r²SCAN gives LiSiC (space group No. 164) an enthalpy of formation of -0.14 eV atom⁻¹. Boltzmann equation in r2SCAN+rVV10 predicts that CsDyS₂ (cesium dysprosium sulfide) (space group No. 166) has a max/min LTC anisotropy at 300 K (DFT-r2SCAN + BTE) of 1.55, a lattice thermal conductivity along the least conductive direction at 300 K (BTE, r2SCAN) of 2.95 W/(m K), a mean relative phonon linewidth at 300 K (dispersion-corrected r2SCAN) of 1.7 % and an orientation-averaged phonon thermal conductivity at 300 K from r²SCAN Boltzmann transport calculations of 4.04 W/(m K). HSE06 predicts that ZnS (zinc sulfide) (space group No. 136) (temperature: 300) has a largest principal value of the lattice thermal conductivity tensor at 300 K (HSE06, phonon BTE) of 22.29 W/(m K), an isotropic average of κ_l at 300 K in the absence of isotopic disorder (HSE06 Boltzmann transport calculation) of 19.07 W/(m K), a Γ_4ph/Γ_total of heat-carrying modes (300 K, BTE, HSE06) of 15.7 %, a Λ at κ_cum/κ_L = 0.5 (HSE06 phonon BTE, 300 K) of 263.2 nm, a lattice thermal conductivity κ_a at 300 K (Boltzmann transport, HSE06 hybrid functional) of 16.14 W/(m K) and a κ_L along b at 300 K (BTE, HSE06) of 16.14 W/(m K). Experiment gives ZnS (wurtzite, P63mc) a thermal conductivity of 27 W/(m K) (in the basal plane). r²SCAN predicts that ordered BeGe₀.₅Si₀.₅N₂ (space group No. 121) has a modulus of rigidity (G) of 175 GPa and an elastic modulus of 420 GPa. r²SCAN predicts that Be2Si9S20 (space group P-42m) (temperature: 300) has a κ_L along c at 300 K (r2SCAN-BTE) of 7.43 W/(m K). HSE06 gives Ba₂LaLuAl₂O₈ (space group No. 4) a calculated minimum direct energy gap of 6.13 eV. r2SCAN, from the elastic constants gives AlS (aluminum sulfide) (space group No. 10) a compressional wave speed in the polycrystal of 4.80 km/s, a transverse elastic wave velocity v_t of the polycrystalline material of 2.55 km/s and a Debye temperature (T_D) derived from the elastic tensor of 243 K. r2SCAN+U gives Pb₄Fe₂Cr₃Sb₃O₁₆ (space group No. 8) an enthalpy of formation of -1.62 eV atom⁻¹. r2SCAN+rVV10 predicts that a (1 1 4) slab of Sn₅PoTe₄ (space group No. 107) has a γ_surf of 0.39 J m⁻². r²SCAN predicts that Fe₃Sb (iron antimonide) (space group No. 59) (remark: the magnetic order is undecided) has a maximum on-site magnetic moment of 2.89 μB, a μ_0M_s of 1.32 T, an absolute DOS spin polarization at E_F of 24 % and an energy change from FM to the most stable non-FM ordering of 2 meV per magnetic atom. G0W0 with spin-orbit coupling gives CaNbO₂N (space group No. 26) a calculated bandgap of 2.97 eV. When CaNbO2N (alloy, Pnma) is measured, the band gap is 2.16 eV (diffuse reflectance). Meep, on r2SCAN+rVV10 with the gap of HSE06 gives Mg3GeSbN5 (space group P21) a WGP extinction ratio at 193 nm of 26.7 dB and an optical transmission through the wire-grid polarizer (WGP) at 193 nm of 26 %.